When rhombohedral FeBiO3 is calculated with r2SCAN0, the a-axis length is 5.560 Å and the lattice parameter c is 13.881 Å. Experiment gives FeBiO3 (R3c) a = 5.578, c = 13.868 Å (rhombohedrally distorted perovskite, hexagonal setting).

We ran DFT-LDA on rock-salt RbI (space group Fm-3m) and found that its C33 is 37.7 GPa, its C44 is 2.7 GPa and its C66 is 2.7 GPa. Experiment gives it a C44 of 2.78 GPa (cubic, single crystal, 300 K).

We ran revPBE+D3 on B1 HoN and found that its a-axis length is 4.834 Å. When it is measured, a = 4.87 Å.

We ran r2SCAN0 on BiPbO2Cl (space group Cmcm) and found that its volume per atom is 19.4 Å3/atom. As measured, it has a volume of 19.49 Å³/atom (diffraction).